{"compound": "EuMg2Bi2", "space_group": "P-3m1", "experiment": "saturation moment per atom = 1.36 μB (trigonal CaAl2Si2-type, single crystal, 2 K, SQUID magnetometry)", "method": "DFT (PBE)", "net magnetization [μ_B/atom]": 1.4}